Simulation summary

Measurements on YO2 (P21/c) find a volume of 17.16 Å³/atom (diffraction). We ran r²SCAN on tetragonal YO₂ (P4₂/mnm) and found that its volume is 15.7 Å³/atom.
We ran LAK on Nb3VO10 (Pm) and found that its CBM effective mass is 2.34 m0.